Simulation summary

Q: What does DFT-PBEsol give for monoclinic InSn(010) surface (C2/m) (8.5 Å slab)?
A: The mean distance to the closest neighbouring atom is 3.216 Å, the film thickness (nucleus to nucleus) is 6.478 Å and the separation of the closest pair of atoms is 3.151 Å.

Q: What does DFT-PBE give for a neutral Ge vacancy in ilmenite-type ZnGeO3 (R-3) (40-atom cell)?
A: The total magnetization of the cell is 4 Bohr magnetons and the largest single-site spin moment (m_max) is 0.479 Bohr magnetons.

Task: estimate the DFT-PBEsol result for rhombohedral ordered Mg0.75Zn0.25O(11-20) surface (R-3m) (6.0 Å slab).
Answer: conduction band minimum below the vacuum level 3.4 eV

Q: What does DFT-PBE give for a two-dimensional crystal of YCI?
A: The workfunction is 4.4 eV.

Q: What does PET-MAD-S 1.6 (machine-learned potential) give for monoclinic ordered Si0.5Ge0.125Sn0.375 (P2)?
A: The bulk elastic modulus is 62 GPa.

Q: What does DFT-PBEsol give for tetragonal SrPd2P2(100) surface (I4/mmm) (4.2 Å slab) (remark: doubtful)?
A: The near-Fermi-level density of states (DOS, window half-width ≈ 0.2 eV) is 0.266 states/eV per atom.

Q: What does DFT (LDA) give for a two-dimensional crystal of rhombohedral BiSbS3 (R3m) (layer count 1) (remark: doubtful)?
A: The ionization potential (IP) is 6.2 eV.

Q: What does DFT-PBEsol give for monoclinic Ni3Sn4(001) surface (C2/m) (15.0 Å slab)?
A: The γ_surf is 1.1 J m-2.

Task: estimate the PBE+D3(BJ) result for hexagonal Ge3C(11-20) surface (P-6m2) (9.1 Å slab).
Answer: conduction band minimum below the vacuum level 4.4 eV

Task: estimate the rev-vdW-DF2 result for a two-dimensional crystal of monoclinic HfPtS4 (P2/m) (2 ML) (remark: doubtful: the cells may differ in a second way, such as a distortion that only some of them made, so their differences needn't come from the stated change).
Answer: cleavage energy Ecl 0.2 J m-2

Q: What does DFT-PBE give for a film with its surfaces parallel to the (100) planes of hafnium monosilicide (HfSi) (t ≈ 10 Å, outermost Hf atoms replaced with Zr)?
A: The workfunction is 2.6 eV.

Task: estimate the DFT-PBEsol result for Al6As3Sb2P (Cm).
Answer: harmonic mean of the directional hole effective masses 0.235 m0, Hill shear modulus 35.95 GPa, Young's modulus E in the Hill approximation 91.44 GPa, highest Gamma-point phonon wavenumber of the calculated cell 418.1 1/cm and Al2AsSb–Al2AsP mixing energy (R3m endmembers as reference) -0.704 meV/atom

Q: What does DFT-PBEsol give for a (010) film of FeNiB2 (about 7 Å thick (on the ordered crystal's own axes))?
A: The near-Fermi-level density of states (DOS, window half-width ≈ 0.2 eV) is 0.592 states/eV per atom, the DOS spin polarization near EF is -23.67 % and the largest single-site spin moment (m_max) is 1.902 Bohr magnetons.

Task: estimate the PW91 result for gallium at the silicon position (next to 3 Ge, 2 Si and 5 W) in orthorhombic W3GeSi5 (Fmm2) (1/15 substitution) (remark: doubtful: it includes the strain energy of another functional's geometry).
Answer: substitution energy 0.4 eV

Task: estimate the PET-OMAD-S (machine-learned potential) result for α-quartz germania.
Answer: volume 14 A^3/atom
In experiments on it, the volume is 13.54 Å³/atom (298 K, diffraction).

Q: What does DFT-PBE give for the (110) surface plane of orthorhombic tetraindium triselenide (In4Se3) (Pnnm) (9.3 Å slab)?
A: The conduction band minimum below the vacuum level is 4.3 eV.

Task: estimate the DFT-HSE06 result for a two-dimensional crystal of ordered In0.5Ga0.5Se0.5Te0.5 (remark: doubtful).
Answer: ionization potential (IP) 5.3 eV

Task: estimate the DFT-PBE result for SnGe3 (R3m).
Answer: volume 27 A^3/atom

Task: estimate the DFT (LDA) result for Mn3Ge (Pm-3m).
Answer: near-Fermi-level density of states (DOS, window half-width ≈ 0.4 eV) 1.200 states/eV per atom, DOS spin polarization near EF 48.94 % and largest single-site spin moment (m_max) 1.554 Bohr magnetons
Experimentally, Mn3Ge (hexagonal, breathing kagome, P63/mmc) has an ordered moment of 2.2 μB (for Mn, 10 K, polarized neutron diffraction).

Q: What does DFT-PBE give for gallium at the silicon position (site 2 of 2) in monoclinic ordered Ge1.5Si1.5N4 (C2) (1/6 substitution)?
A: The substitution energy is 2.7 eV.

Q: What does DFT-PBEsol give for a (10-10) film of Sc2AlN3 (about 8 Å thick ({211} on the underlying cubic axes), with Ga for the outermost Sc)?
A: The conduction band minimum below the vacuum level is 5.1 eV.

Q: What does DFT-PBEsol give for tetragonal KAlTe2(101) surface (I4/mcm) (8.0 Å slab)?
A: The ionization potential (IP) is 4.8 eV.

Task: estimate the DFT-PBE result for orthorhombic Au3NbSe2S2 (Cmm2) (remark: doubtful).
Answer: low-frequency dielectric constant 9

Task: estimate the DFT-PBEsol result for rhombohedral ordered Ga0.5Al0.5P(11-20) surface (R3m) (7.7 Å slab).
Answer: ionization potential (IP) 5.6 eV